Computed values

Task: estimate the r2SCAN result for In [I4/mmm].
Answer: cell volume per atom 26.3 A^3/atom
When it is measured, the volume is 25.49 Å³/atom (diffraction).

Task: estimate the PBEsol result for the (001) surface of layered perovskite MnK2F4 (6.6 Å thick layer).
Answer: computed bandgap energy 0.86 eV

Task: estimate the PBE result for a neutral O vacancy (site 3 of 3) in Sn3GeO8 [Immm] (24-atom cell, from the pure elements) (remark: doubtful: it includes the strain energy of another functional's geometry).
Answer: ΔEf 3.71 eV

Task: estimate the LDA result for Al2ZnMgSc2O8 [Imm2].
Answer: ρ_calc 4.133 g/cm^3, nearest-neighbor distance averaged over all atoms 1.942 Å, lattice parameter a 5.798 Å, lattice parameter b 5.999 Å, unit-cell edge length c 8.352 Å and average bond length from Zn to its 4 closest atoms 1.974 Å

Q: What does LDA give for the (10-10) surface of MoP [P63/mmc] (11.1 Å film) (remark: doubtful: it includes the strain energy of another functional's geometry)?
A: The surface energy per unit area is 1.81 J/m².

Task: estimate the revTPSS result for the (010) surface of alpha-HGaO2 [Pnma] (7.4 Å thick layer).
Answer: ionisation energy 6.64 eV

Q: What does PBEsol give for HfZrV2S8 [P1]?
A: The magnetic moment per atom is 0.17 μB per atom.

Task: estimate the PBE result for the (001) surface of B20 MnSi [P213] (9.0 Å thick layer).
Answer: average DOS within approximately ±0.2 eV of the Fermi level 0.547 states/eV per atom, spin polarization P close to the Fermi level -37.69 % and highest spin moment of any atom 2.729 μ_B

Q: What does PBEsol give for the As_Ge defect (site 4 of 7) in SnGe7Si2 [Cm] (1 out of 21)?
A: The average DOS within approximately ±0.4 eV of the Fermi level is 0.157 states/eV per atom.

Task: estimate the PBE+D3(BJ) result for GaIn2Sb3 [P3m1].
Answer: computed bandgap energy 0.00 eV

Q: What does WC give for SnMg3Se4 [Pm-3m] (remark: doubtful: the cell and its end members may not have kept one structure)?
A: The alloy formation enthalpy from the Fm-3m parent compounds SnSe and MgSe is 69.39 meV per atom.

Task: estimate the PBE result for the (010) surface of Zn2CdMgO4 [Amm2] (8.0 Å thick layer).
Answer: nearest-neighbor distance averaged over all atoms 1.863 Å, extent of the slab's atomic coordinates along the surface normal 8.143 Å and smallest interatomic separation 1.773 Å

Q: What does optB88-vdW give for the (110) surface of CuMnAl2 [P4/mmm] (4.0 Å thick layer)?
A: The average DOS within approximately ±0.2 eV of the Fermi level is 0.531 states/eV per atom, the spin polarization P close to the Fermi level is -30.18 % and the highest spin moment of any atom is 3.182 μ_B.

Task: estimate the PBEsol result for the (0001) surface of SnO2 [P3221] (6.3 Å thick layer).
Answer: nearest-neighbor distance averaged over all atoms 1.978 Å, extent of the slab's atomic coordinates along the surface normal 3.168 Å and smallest interatomic separation 1.929 Å

Task: estimate the PBEsol result for PbGeSTe [R3m].
Answer: lattice parameter a 4.158 Å and unit-cell edge length c 20.82 Å

Task: estimate the PBE+D3(BJ) result for the (0001) surface of alpha-Ga2O3 (4.5 Å thick layer).
Answer: ionisation energy 6.17 eV

Task: estimate the PW91 result for the (100) surface of θ-CuAl2 [I4/mcm] (8.9 Å thick layer).
Answer: workfunction 4.22 eV

Task: estimate the PET-OMat-S (machine-learned potential) result for Ga6PAs2Sb3 [Pm].
Answer: cell volume per atom 26.2 A^3/atom

Task: estimate the PBEsol result for Ni2FeMn [I-4m2].
Answer: magnetic moment per atom 1.86 μB per atom

Task: estimate the LDA result for KLi4TaO5 [P-1].
Answer: ρ_calc 4.856 g/cm^3, nearest-neighbor distance averaged over all atoms 1.949 Å, lattice parameter a 5.686 Å, lattice parameter b 5.775 Å and unit-cell edge length c 7.978 Å

Task: estimate the PBE result for a neutral Nb-on-W antisite in NbWAlC [P-6m2] (32-atom cell, from the pure elements).
Answer: ΔEf -1.22 eV

Q: What does r2SCAN give for the (001) surface of B1 CdO (4.7 Å thick layer)?
A: The computed bandgap energy is 0.44 eV.
In experiments on bulk CdO (rocksalt, Fm-3m), the band gap is 0.84 eV (300 K, indirect).

Task: estimate the PBEsol result for a neutral Ge vacancy (next to 7 Co, 3 Ge and 3 Si) in Co2GeSi [P21] (32-atom cell) (remark: doubtful: the moment doesn't fit the electron count, so bands are partly filled on this k-mesh).
Answer: total spin magnetic moment of the cell 3.349 μ_B and highest spin moment of any atom 0.548 μ_B

Q: What does LDA give for a sheet of Al2SbAs [P4mm] (2 layers)?
A: The average DOS within approximately ±0.2 eV of the Fermi level is 0.090 states/eV per atom.